SevenNet-0 (machine-learned potential) predicts that RhNiCuPt₂ [P3m1, trigonal] (at 3 gigapascals) has an average volume per atom of 14.5 Å³/atom.

HSE06+D3(BJ) gives C₁₈H₁₀O₄ [P1̄, triclinic] (remark: doubtful: the cell isn't fully relaxed) an average volume per atom of 10.0 Å³/atom. In the lab, it shows a volume of 10.14 Å³/atom (173 K, diffraction).

r2SCAN+rVV10 predicts that Sr₂NiO₃F [P4/nmm, tetragonal] has an average volume per atom of 13.1 Å³/atom.

SevenNet-l3i5 (machine-learned potential) predicts that Ca₂ZnSb₂ [C2/m, monoclinic] has an average volume per atom of 27.7 Å³/atom.

r2SCAN predicts that VMoB₃ [Amm2, orthorhombic] (ordered, space group Amm2, 39% unlike pairs) has an average volume per atom of 8.8 Å³/atom.

EAM (force field) predicts that FePt₆Ni [P4/mmm, tetragonal] ((001)-plane biaxial strain: +1%) has an average volume per atom of 14.0 Å³/atom.

SevenNet-l3i5 (machine-learned potential) gives Ta₂IrO₆ [P3̄m1, trigonal] an average volume per atom of 10.7 Å³/atom.

Stillinger-Weber (force field) gives HgZn₃S₄ [P3m1, trigonal] ((0001)-plane biaxial strain: -2%) an average volume per atom of 20.7 Å³/atom.

r2SCAN gives In₃GaSb₄ [I4̄2m, tetragonal] an average volume per atom of 33.5 Å³/atom.

r2SCAN gives ZrTaGaC [P-3m1] (P-3m1 order with 0% unlike pairs) an average volume per atom of 15.5 Å³/atom.

LDA predicts that B₄NP₂As [Pmm2, orthorhombic] (at 3 gigapascals) has an average volume per atom of 13.0 Å³/atom.

PET-OMat-S (machine-learned potential) gives Ga₅Al₃As₈ [Cm, monoclinic] (at 4 gigapascals) an average volume per atom of 22.4 Å³/atom.

AM05 gives ScSF [P6₃/mmc, hexagonal] an average volume per atom of 14.2 Å³/atom.

r2SCAN predicts that Zr₃AlTe [Cmcm, orthorhombic] has an average volume per atom of 24.5 Å³/atom.

rVV10 predicts that Sn2Te3 [R-3m] (-1.5% biaxial strain in the (0001) plane) has an average volume per atom of 33.4 Å³/atom.

LDA gives PNO2F6 [C2/m] (at 2 GPa) an average volume per atom of 9.5 Å³/atom.

r2SCAN gives Zr6CN4O [C2] (-3% biaxial strain in the (001) plane) an average volume per atom of 11.8 Å³/atom.

PBEsol predicts that NiAgAs [F4̄3m, cubic] has an average volume per atom of 15.9 Å³/atom.

r2SCAN gives Ba2WO5 [Pnma] (+1.5% biaxial strain in the (001) plane) an average volume per atom of 15.7 Å³/atom.

PET-OMat-S (machine-learned potential) predicts that Pt₃Ni₂CuAl₆ [Cmmm, orthorhombic] ((001)-plane biaxial strain: -1.5%) has an average volume per atom of 13.6 Å³/atom.

PBEsol predicts that HfZr₄Zn [P4/mmm, tetragonal] ((100)-plane biaxial strain: -1.5%) has an average volume per atom of 20.4 Å³/atom.

PBEsol predicts that NaLiSn₄Cl₁₀ [I422, tetragonal] has an average volume per atom of 24.5 Å³/atom.

PBEsol gives Ru5NiSi6 [C2/m] (+2% uniaxial strain along [010]) an average volume per atom of 12.3 Å³/atom.

LDA gives CaHgGe [Pnma, orthorhombic] an average volume per atom of 21.7 Å³/atom.